Simulation summary

- W3GeSi5 in Fmm2, #42, uniaxial strain ∥ [001]: -3%: WC (remark: doubtful) DOS near EF (about ±0.2 eV) 0.083 states/eV per atom
- SnZrBa2O6 in P4/mmm, #123: DFT (LDA) effective mass of electrons 0.40 mₑ
- TiGeO4 in P2_1/c, #14, -4.5% [100] uniaxial strain, lateral dimensions fixed: DFT-PBEsol (remark: without LO-TO splitting) highest Γ-point phonon frequency 847 cm-1
- MoLiCsO4 in F-43m, #216: PBE+U calculated band gap Eg 4.59 eV; vs lab value: optical gap = 4.2 eV (single crystal, optical absorption edge)
- c-BN: GFN1-xTB (tight binding) calculated lowest direct band-gap energy E_dir 9.876 eV; vs lab value: BN (hexagonal (layered), P63/mmc): smallest direct gap = 6.42 eV (film, 300 K, photocurrent excitation spectroscopy)
- TaFeSr2O6 in P4/mmm, #123: DFT-PBEsol atomic volume 12.3 Å^3/atom; vs lab value: TaFeSr2O6 (P21/c): volume = 12.57 Å³/atom (diffraction)
- Si5Ge2Sn3 in Cm, +3% biaxial strain in the (001) plane, other dimensions held: DFT (LDA) total energy per atom referenced to zero strain 20.64 meV atom⁻¹, mean biaxial stress (tension positive) 4.432 GPa
- In2ScYN4 in Imma, #74, Imma site ordering, fraction of unlike pairs = 46%: MACE-MPA-0 (machine-learned potential) ΔEf -0.76 eV atom⁻¹
- HfGeSi2O8 in I-4m2, #119, -1% (110) biaxial strain: DFT-PBEsol effective mass of electrons 0.39 mₑ
- Si3C in P-4m2, #115, +1.2% (001) biaxial strain: DFT-PBEsol (remark: without LO-TO splitting) highest Γ-point phonon frequency 612 cm-1
- NiWO4 in P2/c, -0.75% biaxial strain in the (001) plane: DFT-r2SCAN (remark: doubtful) harmonic average of the effective mass of holes over crystal directions 1.673 mₑ
- PtPdSi in F-43m, -3% uniaxial strain along [001]: DFT-r2SCAN lowest zone-centre optic mode frequency (negative when imaginary) 169.3 cm-1
- NiPtSi2 in Pmc2_1, #26, in the PtPdSi2 lattice: LDA (VWN) DOS near EF (about ±0.2 eV) 0.314 states/eV per atom
- BiSbTe3 in C2/m, #12: PBE+D3(BJ) D_calc 7.465 g/cm^3, mean distance to the closest neighbouring atom 2.934 Å, cell parameter a 15.32 Å, b-axis lattice constant 4.273 Å, c 9.725 Å, ∠(a, c) of the conventional cell 94.24 degrees
- HfSnSc2O6 in R-3, #148, pressurized to 3 GPa: PBE0+D3(BJ) calculated lowest direct band-gap energy E_dir 4.317 eV
- CuLiO in Cmme, #67: DFT-HSE06 calculated lowest direct band-gap energy E_dir 2.496 eV
- AlInPAs in P3m1, #156: PBE0@PBE calculated lowest direct band-gap energy E_dir 2.616 eV
- spinel CdAl2O4 in Fd-3m: DFT (LDA) effective mass of electrons 0.31 mₑ
- MoWS2Se2 in P-6m2, #187, -1.5% (0001) biaxial strain: HSE06@PBE calculated lowest direct band-gap energy E_dir 1.488 eV; vs lab value: MoWS2Se2 (alloy, P63/mmc): optical gap = 1.74 eV (nanostructure, UV-Vis absorbance)
- Ti3ZrSi4 in Pm, #6: PET-OMat-S (machine-learned potential) compression modulus 142 GPa
- NiPt7Ge2Si6 in Pm, #6: SevenNet-0 (machine-learned potential) ΔEf -0.61 eV atom⁻¹
- NbTaP2 in Imm2, #44: rev-vdW-DF2 (remark: without LO-TO splitting) highest Γ-point phonon frequency 397 cm-1
- InBiC3N6 in R3c: DFT-PBEsol D_calc 4.249 g/cm^3, mean distance to the closest neighbouring atom 1.427 Å, cell parameter a 6.411 Å, c 29.25 Å, mean distance d_avg of the 6 nearest atoms from the Bi site 2.430 Å
- MoZrSe2Te2 in Pm, #6, in the TiMoSe2Te2 lattice: DFT-PBE calculated band gap Eg 0.00 eV
- low quartz (SiO2), +1.2% (10-10) biaxial strain: HSE06@PBE calculated lowest direct band-gap energy E_dir 7.669 eV; vs lab value: unstrained SiO2 (P42/mnm): optical gap = 8.75 eV (single crystal, 290 K, optical absorption threshold)
- W2MgCaSe8 in I-4, #82: AM05 DOS near EF (about ±0.4 eV) 0.194 states/eV per atom
- Co3PdGeSi3 in Pm, #6: DFT-r2SCAN atomic volume 12.6 Å^3/atom
- akimotoite (MgSiO3) in R-3: DFT-PBE total energy with respect to the Pbcn structure 107.2 meV atom⁻¹
- arsenopyrite FeAsS, +2% (100) biaxial strain: DFT-PBE (remark: doubtful) effective mass of electrons 3.06 mₑ
- Si3N2P2 in Pm: DFT-PBE atomic volume 13.7 Å^3/atom
- ZrSi2N4 in R3m, #160: DFT-PBEsol cell parameter a 5.725 Å, c 15.34 Å, D_calc 4.655 g/cm^3, mean distance to the closest neighbouring atom 1.858 Å
- V2Na3SbO6 in C2/m, #12: PBE+U ΔEf -2.10 eV atom⁻¹